Computed values

When LiLa2RuO6 (P21/c) is measured, the ordered moment is 2.2 μB (powder, for Ru, neutron diffraction). When LiLa2RuO6 [P21/c] is calculated with HSE06@PBE (remark: not the ground state), the largest spin moment on one atom is 1.924 μB.

We ran GFN1-xTB (tight binding) on Sn5Ge4Pb [R3m] and found that its lowest optical phonon at the zone centre (negative if imaginary) is 21.31 cm⁻¹.